First-principles data

Q: What does r²SCAN give for CrMo2N4Zr (P3m1, trigonal)?
A: The atomic volume is 10.3 Å^3/atom.

Q: What does r2SCAN+D3(BJ) give for fcc argon (Fm-3m, cubic) (remark: doubtful)?
A: The directionally averaged hole effective mass (harmonic mean) is 2.754 m_0.

Task: estimate the vdW-DF2 result for Al4MnRh2 (P4/mmm, tetragonal) (using the MnRh2Cd4 cell parameters).
Answer: electronic density of states near the Fermi level (within about 0.4 eV) 0.545 states/eV per atom and maximum local spin moment 3.486 Bohr magnetons

Q: What does GGA-PBEsol give for Al5IrTi4 (P4/mmm, tetragonal)?
A: The bulk modulus is 133 GPa.

Q: What does GGA-PBEsol give for Ba2Ca4O8Ti (I4/mmm, tetragonal)?
A: The effective mass of electrons is 0.98 m_0.

Task: estimate the PET-MAD-S 1.6+D3(BJ) (machine-learned potential) result for rhombohedral Bi2Te3 (R-3m) (+0.8% uniaxial strain along [0001]).
Answer: atomic volume 35.2 Å^3/atom
Experiment gives unstrained Bi2Te3 (R-3m) a volume of 33.95 Å³/atom (diffraction).

Q: What does MACE-MPA-0 (machine-learned potential) give for Hf2Mn3Mo (R-3m, rhombohedral)?
A: The heat of formation is -0.26 eV/atom.

Task: estimate the MACE-MPA-0+D3(BJ) (machine-learned potential) result for Ba2LaO6Ru (R-3, rhombohedral) (+3% uniaxial deformation along [0001], cell otherwise fixed).
Answer: strain energy 6.907 meV per atom and tension-positive uniaxial stress 4.432 GPa